Calculated properties

[r²SCAN] fcc Ir (Fm-3m), [111] axis strained uniaxially by -0.75%: cell parameter a = 3.840 Å, ρ = 22.55 g/cm3, average nearest-neighbor distance ⟨dNN⟩ = 2.707 Å, d_min(Ir–first shell) = 2.707 Å, longest center-to-vertex distance in the Ir coordination polyhedron = 2.724 Å, average strain perpendicular to the loading direction = 0.168 % [measured: unstrained Ir (Fm-3m): a = 3.84 Å; unstrained Ir (fcc, Fm-3m): density = 22.56 g/cm³ (293.15 K)]
[PET-OMAD-S (machine-learned potential)] Mg2AgAlSe4 (I-42m): Voigt–Reuss–Hill shear modulus = 16.04 GPa, isotropic Young's modulus in the Voigt–Reuss–Hill (VRH) scheme = 43.60 GPa, C11 = 66.36 GPa, C12 = 45.91 GPa, C13 = 44.29 GPa, C33 = 63.24 GPa
[rev-vdW-DF2] Cs4Ag2CuAuTe4 (Imm2): V/N = 37.1 Å³/atom
[SOGGA] CGeSi (C2/m) (remark: doubtful: it includes the strain energy of another functional's geometry): formation enthalpy = 0.35 eV/atom
[r²SCAN] ZrMo2SiC4 (P3m1), (10-10) in-plane biaxial strain of +1%: frequency of the lowest Γ-point optical mode (negative values denote imaginary frequencies) = 83.85 cm⁻¹
[GGA-PBEsol] Zr3Hf2NbN6 (P3m1), in the Zr3Ti2NbN6 lattice: calculated VBM–CBM gap = 0.00 eV
[r²SCAN] MnRuRhGe (F-43m): total magnetic moment per atom = 1.02 Bohr magnetons per atom
[GGA-PBEsol] InGa3As3P (Pm) (remark: without LO-TO splitting): highest optical phonon frequency at Γ = 355 cm⁻¹
[PBEsol+D3(BJ)] LiGaS2 (P-4m2), on the lattice of LiInS2: calculated VBM–CBM gap = 1.63 eV [measured: unstrained LiGaS2 (orthorhombic Pna21): band gap = 4.15 eV (single crystal, optical absorption)]
[PET-MAD-S 1.6 (machine-learned potential)] AlGeO3 (P-31m): bulk modulus = 134 GPa
[HSE] Ga2AlN3 (Imm2), (001) in-plane biaxial strain of -1%: calculated smallest direct gap = 3.816 eV [measured: Ga2AlN3 (alloy, P63mc): band gap = 4.09 eV (film, photoluminescence peak)]
[GGA-PBEsol] KSeO2Cl (P21/m): ρ = 2.729 g/cm3, average nearest-neighbor distance ⟨dNN⟩ = 2.085 Å, cell parameter a = 5.067 Å, b = 5.684 Å, c = 7.839 Å, β (conventional cell) = 90.65 °
[GGA-PBEsol] Mg4SSe3 (Pm-3m): V/N = 19.5 Å³/atom
[WC] LaPd2As2 (Fmmm): density of states within about 0.4 eV of the Fermi energy = 0.346 states/eV per atom
[GGA-PBEsol] ZnPtAs (F-43m) (remark: doubtful: two programs disagree under PBEsol): λep = 1.044
[HSE] TaSi (P-6m2): density of states within about 0.2 eV of the Fermi energy = 0.302 states/eV per atom, Fermi-surface average of vF = 8.631 10⁵ m/s
[vdW-DF2] HfMn2Cu2Zn (Imm2): density of states within about 0.4 eV of the Fermi energy = 0.961 states/eV per atom
[GGA-PBEsol] GaBNSb (P3m1), (0001) in-plane biaxial strain of +1.2% (remark: doubtful): orientationally averaged unscreened plasma frequency = 2.735 eV, ωp (basal plane) = 3.070 eV, unscreened plasma frequency along c = 1.893 eV, out-of-plane (c-axis) ρλ product = 73.30 10⁻¹⁶ Ω m²
[DFT-LDA] MgCd2STe2 (C2) (remark: doubtful: the gap is so narrow that the bands may be inverted): electron effective mass = 0.07 m_0
[GGA-PBEsol] BaScSe2F (P4/mmm): harmonic mean of the directional hole effective masses = 0.383 m_0, Voigt–Reuss–Hill shear modulus = 41.28 GPa, isotropic Young's modulus in the Voigt–Reuss–Hill (VRH) scheme = 102.8 GPa, C11 = 132.4 GPa, C12 = 35.79 GPa
[rVV10] CoNi3F4Br4 (Cm) (remark: not the ground state; doubtful): harmonic mean of the directional hole effective masses = 1.107 m_0
[HSE] 2H-Si0.5Ge0.5: calculated VBM–CBM gap = 0.97 eV [measured: Si0.5Ge0.5 (alloy, amorphous): optical gap = 1.45 eV (film, hydrogenated a-Si,Ge:H, about 50 at.% Ge, glow discharge, Tauc plot)]
[DFT-LDA] SrMg2As2 (I4/mmm): harmonic mean of the directional hole effective masses = 0.419 m_0, median photon energy of the optical transitions = 3.273 eV
[PET-OMAD-S+D3(BJ) (machine-learned potential)] 1T-HfS2 (P-3m1), at 2 GPa: frequency of the lowest Γ-point optical mode (negative values denote imaginary frequencies) = 162.8 cm⁻¹